| Crystal | Symmetry | Method | Remark | Net magnetic moment [μB/atom] | experiment |
|---|---|---|---|---|---|
| MnBr$_{2}$ | No. 164 | PBE0 | in its own antiferromagnetic order | 0.00 | - |
| FeGe(OH)6 | P1 | rVV10 | - | 0.14 | - |
| UAs$_{2}$ | No. 129 | rev-vdW-DF2 | in its own antiferromagnetic order | 0.00 | - |
| FeBr$_{2}$ | No. 164 | PBE+U | in its own antiferromagnetic order | 0.00 | saturation moment per atom 1.416 μB (in a saturating field, 4.2 K, magnetization above the metamagnetic transition at 3.15 T) |
| CaMn2O4 | Pbcm | MS2 | in its own antiferromagnetic order | 0.00 | - |
| spinel CoCr$_{2}$O$_{4}$ | - | vdW-DF-cx | - | 0.00 | net moment 0.0114 μB/atom (the net moment of a conical spiral, on a single crystal) |
| Th2S3 | Pnma | AM05 | - | 0.00 | - |
| CuSiO3·H2O | R-3 | revPBE+D3 | in its own antiferromagnetic order | 0.00 | - |